Computed values

Ca4HfN8Nb3 in R-3m by DFT-r2SCAN -> Ca 3d contribution to N(EF) in states per eV per Ca atom 0.15, Hf 5d contribution to N(EF) in states per eV per Hf atom 0.25, Nb 4d contribution to N(EF) in states per eV per Nb atom 0.89, N 2p contribution to N(EF) in states per eV per N atom 0.13
KCmCl4 in P-1 by r2SCAN+rVV10 -> maximum local spin magnetic moment μ_spin within a sphere 6.66 μB
Ge3LaPd in P2/m by DFT-r2SCAN -> size of the Pd NMR quadrupolar coupling CQ 78.8 MHz, maximum palladium nuclear quadrupole resonance (NQR) frequency 23.6 MHz
Ba2AuIn2 in Amm2 by DFT-r2SCAN -> abs. cross section per particle volume (small sphere in water, 400–700 nm) 27 μm²/μm³, abs. cross section per particle volume (small sphere in water, 700–1350 nm) 8.4 μm²/μm³
HfKRbS3 in C2/c by r2SCAN+rVV10 -> hull distance 34 meV atom⁻¹, cohesive energy of the solid 4.65 eV per atom, density 3.74 g/cm³, formation enthalpy with spin-orbit coupling -1.700 eV per atom
Hf2MoPd in P4/mmm by DFT-r2SCAN -> Hf–Mo nearest-neighbor distance 2.83 Å, Hf–Pd nearest-neighbor distance 2.90 Å
BaCN2 in R-3c by DFT-r2SCAN -> shear modulus μ 9.0 GPa, Young's modulus (Y) 25.1 GPa, Poisson coefficient 0.39, density 3.68 g/cm³, hydrostatic bulk modulus 33.1 GPa, universal anisotropy factor AU 4.1 [measured: BaCN2 (orthorhombic, Pn21a or Pnma): density 3.11 g/cm³ (single crystal, X-ray density, X-ray diffraction); BaCN2 (tetragonal, I4/mcm): bulk modulus 69 GPa (powder, 300 K, high-pressure synchrotron X-ray diffraction in diamond anvil cell)]
CrNbSi in P-62m by DFT-r2SCAN -> Cr–Si nearest-neighbor distance 2.41 Å, Nb–Si nearest-neighbor distance 2.67 Å